{"formula": "BaSrSiO4", "sg": "P212121", "case": "(001) facet", "xc": "r2SCAN", "surface energy [J/m2]": 0.81}
{"formula": "rubidium orthovanadate (Rb3VO4)", "sg": "Pnma", "case": "(310) facet", "xc": "r2SCAN", "surface energy [J/m2]": 0.37}
{"formula": "LiMnPd14S16", "sg": "Cm", "case": "(121) facet", "xc": "r2SCAN", "surface energy [J/m2]": 0.88}
{"formula": "delafossite YCuO2", "sg": "R-3m", "xc": "r2SCAN", "density-of-states mass of the electrons [mₑ]": 1.70, "density-of-states mass of the holes [mₑ]": 13.85, "mean hole mass in r2SCAN [mₑ]": 3.20, "electrons' least distance to the next band, among the states near their edge [eV]": 1.65, "electron mass in the lightest direction [mₑ]": 0.68, "electron mass in the heaviest direction [mₑ]": 0.82}
{"formula": "Sr15AcBiCr15O64", "sg": "P1", "xc": "r2SCAN", "volume [Å³/atom]": 14.0}
{"formula": "PbHg10TcSe4S8", "sg": "P1", "xc": "r2SCAN+rVV10", "density [g/cm³]": 8.32, "cohesive energy [eV/atom]": 2.38}
{"formula": "PbSn3(SO4)4F8", "sg": "P1", "xc": "HSE06", "theoretical least direct gap [eV]": 3.50}
{"formula": "CuAlP4", "sg": "P41", "xc": "r2SCAN+rVV10", "volume [Å³/atom]": 18.8}
{"formula": "BaSrInO3Cl", "sg": "P4/nmm", "xc": "r2SCAN+rVV10", "density [g/cm³]": 5.61, "energy above competing phases [meV/atom]": 10, "cohesive energy [eV/atom]": 5.05}
{"formula": "TiInB", "sg": "P-3m1", "xc": "r2SCAN", "volume [Å³/atom]": 14.9}
{"formula": "Sc6N5F", "sg": "C2/m", "xc": "r2SCAN", "formation energy [eV/atom]": -2.31}
{"formula": "Li2SnO3", "sg": "C2/m", "xc": "r2SCAN", "magnetic moment [μB/atom]": 0.00}
{"formula": "Al8P2S9", "sg": "C2", "xc": "HSE06", "theoretical band gap [eV]": 2.76}
{"formula": "Tl3TaS4", "sg": "I-43m", "xc": "DD-r2SCANH with spin-orbit coupling", "excess of the least direct gap over the band gap by DD-r2SCANH [eV]": 0.19}
{"formula": "Ga3Te2Se", "sg": "Cmcm", "xc": "r2SCAN+rVV10", "density [g/cm³]": 5.29, "cohesive energy [eV/atom]": 3.29}
{"formula": "MgAl2TiO6", "sg": "R3", "xc": "r2SCAN+U", "bulk modulus [GPa]": 221}
{"formula": "Pd3Cu21Ag2Au10", "sg": "C2/m", "case": "(001) facet", "xc": "PBEsol", "surface energy [J/m2]": 0.98}
{"formula": "orthorhombic silicon disulfide", "xc": "r2SCAN+D4", "volume [Å³/atom]": 24.6, "measured": "volume = 24.96 Å³/atom (diffraction)"}
{"formula": "Fe2Pd6Cu", "sg": "P-31m", "xc": "r2SCAN", "volume [Å³/atom]": 14.2}
{"formula": "GdSc23Te12S24", "sg": "Pmm2", "xc": "r2SCAN+rVV10", "density [g/cm³]": 3.86, "energy above competing phases [meV/atom]": 30, "cohesive energy [eV/atom]": 5.35}
{"formula": "Ti5Pt2C4", "sg": "R-3m", "xc": "r2SCAN", "density [g/cm³]": 8.69, "energy above competing phases [meV/atom]": 61, "cohesive energy [eV/atom]": 6.85, "states at Fermi level [per eV per atom]": 0.29}
{"formula": "CsRh8Sb5", "sg": "P4/mmm", "xc": "r2SCAN", "bulk modulus [GPa]": 70}
{"formula": "CuMg4O5", "sg": "I4/m", "xc": "r2SCAN+U", "bulk modulus [GPa]": 164}
{"formula": "Cu8Ni4Fe3AlS16", "sg": "P-4", "xc": "r2SCAN", "volume [Å³/atom]": 17.5}
{"formula": "Zr3Ta2Ga3C", "sg": "P63/mcm", "case": "(10-10) surface", "xc": "PBEsol", "surface energy [J/m2]": 2.05}
{"formula": "Mg3TiNi2", "sg": "Fd-3m", "xc": "r2SCAN", "bulk modulus [GPa]": 86}
{"formula": "Li3Ni2Zn8", "sg": "I-43m", "xc": "RPBE", "remark": "relaxed again to a volume 9% larger than its try's", "adsorption energy of H by RPBE [eV]": -0.45}
{"formula": "Li2Ni23O24", "sg": "P2/m", "xc": "r2SCAN", "bulk modulus [GPa]": 206}
{"formula": "Pt5AlSi", "sg": "P4/mmm", "case": "(112) facet", "xc": "r2SCAN", "work function [eV]": 5.30}
{"formula": "Si27O52", "sg": "C2", "xc": "r2SCAN", "magnetic moment [μB/atom]": 0.00}
{"formula": "Sc6Ni15Si7", "sg": "R3m", "xc": "r2SCAN", "theoretical band gap [eV]": 0.00}
{"formula": "D019 WIr3", "case": "(20-21) facet", "xc": "r2SCAN", "work function [eV]": 5.24}